First-principles data

1. MoKCs<sub>2</sub>BrF<sub>5</sub> in I4mm, #107, +3% biaxial strain in the (001) plane: r2SCAN mean atomic volume 24.7 Å³ per atom
2. SrCa2LaRh in P4/mmm: PBEsol mean atomic volume 35.4 Å³ per atom
3. Si<sub>4</sub>C<sub>3</sub>Ge in I-42m, #121, -0.8% uniaxial strain along [001]: PBEsol mean atomic volume 12.4 Å³ per atom
4. ZrGeO<sub>4</sub> in Cmmm, #65, -1.5% biaxial strain in the (010) plane: MACE-MPA-0 (machine-learned potential) mean atomic volume 11.2 Å³ per atom [experiment: unstrained ZrGeO4 (I41/a): volume 10.41 Å³/atom (diffraction)]
5. stannite SnMnCu<sub>2</sub>S<sub>4</sub> in I-42m, #121: AM05 mean atomic volume 19.9 Å³ per atom
6. PbO<sub>2</sub> in I4/m, #87: SevenNet-0+D3(BJ) (machine-learned potential) mean atomic volume 18.0 Å³ per atom [experiment: PbO2 (P42/mnm): volume 13.88 Å³/atom (diffraction)]
7. Cu2ZnSnS2Se2 in C2: MACE-MPA-0 (machine-learned potential) mean atomic volume 22.1 Å³ per atom
8. PdCaF<sub>6</sub> in Fm-3m, #225: PBEsol mean atomic volume 17.6 Å³ per atom [experiment: PdCaF6 (R-3): volume 14.18 Å³/atom (diffraction)]
9. Au3InSb in P-6m2: r²SCAN+rVV10 mean atomic volume 21.9 Å³ per atom
10. Sn2Bi2Te2S3 in Cm: AM05 mean atomic volume 30.0 Å³ per atom
11. ordered Hf<sub>0.5</sub>Ti<sub>0.5</sub>Au in P4mm, #99: PBEsol mean atomic volume 17.6 Å³ per atom
12. V<sub>2</sub>Zn<sub>3</sub>O<sub>8</sub> in P-1, #2, at 5 GPa: HSE06 mean atomic volume 11.8 Å³ per atom
13. Al4Sb3As in R-3m, at 1.5 GPa: PET-MAD-S 1.6 (machine-learned potential) mean atomic volume 21.7 Å³ per atom
14. B<sub>2</sub>AlInPAs<sub>3</sub> in Cm, #8: SevenNet-0 (machine-learned potential) mean atomic volume 18.8 Å³ per atom
15. GaInRbCsO<sub>4</sub> in I-4, #82, at 6 GPa: optB88-vdW mean atomic volume 17.4 Å³ per atom
16. ZrSnNa<sub>2</sub>Se<sub>4</sub> in P2/m, #10: r2SCAN mean atomic volume 24.9 Å³ per atom
17. ordered Ga<sub>2</sub>Te<sub>1.5</sub>Se<sub>1.5</sub> in P1, #1: r²SCAN+D3(BJ)-ATM mean atomic volume 28.3 Å³ per atom
18. TaZrTiSe<sub>6</sub> in P3m1, #156, +1.5% biaxial strain in the (0001) plane: rVV10 mean atomic volume 24.2 Å³ per atom
19. Al<sub>2</sub>SrO<sub>4</sub> in Pnma, #62, at 10 GPa: r2SCAN mean atomic volume 9.7 Å³ per atom [experiment: Al2SrO4 (P21) at ambient pressure: volume 13.71 Å³/atom (diffraction)]
20. Ba<sub>2</sub>SiGeO<sub>6</sub> in Fm-3m, #225: MS0 mean atomic volume 11.5 Å³ per atom
21. Zn<sub>3</sub>Ag<sub>2</sub>Sc<sub>3</sub> in P-62m, #189: PBEsol mean atomic volume 18.5 Å³ per atom
22. TiW<sub>2</sub>HfO<sub>8</sub> in Cmmm, #65: PET-OMAD-S (machine-learned potential) mean atomic volume 11.3 Å³ per atom
23. TaTl<sub>2</sub>CsO<sub>4</sub> in Cm, #8: SevenNet-l3i5 (machine-learned potential) mean atomic volume 25.0 Å³ per atom
24. LiNbO3-type PbZnO<sub>3</sub>: PBEsol mean atomic volume 12.2 Å³ per atom
25. Cd<sub>2</sub>La in Fd-3m, #227: AM05 mean atomic volume 25.1 Å³ per atom
26. PtRuLa<sub>2</sub>Si<sub>6</sub> in Amm2, #38: SOGGA mean atomic volume 17.6 Å³ per atom
27. Ta<sub>2</sub>CSb in P6<sub>3</sub>/mmc, #194: PBEsol mean atomic volume 15.4 Å³ per atom
28. Cs2MgH4 in I4/mmm: sX-LDA mean atomic volume 17.7 Å³ per atom [experiment: Cs2MgH4 (Pnma): volume 23.59 Å³/atom (diffraction)]
29. Nb<sub>2</sub>BaO<sub>6</sub> in P4/mmm, #123: MACE-MPA-0 (machine-learned potential) mean atomic volume 14.8 Å³ per atom [experiment: Nb2BaO6 (P21/c): volume 13.86 Å³/atom (diffraction)]
30. VW7 in P4/mmm: PET-OMAD-S (machine-learned potential) mean atomic volume 15.4 Å³ per atom
31. ZnRuZrHf in I4/mmm, #139: HSE06 mean atomic volume 17.6 Å³ per atom
32. PdIr<sub>2</sub>Y<sub>3</sub> in P4/mmm, #123: MACE-MPA-0 (machine-learned potential) mean atomic volume 20.8 Å³ per atom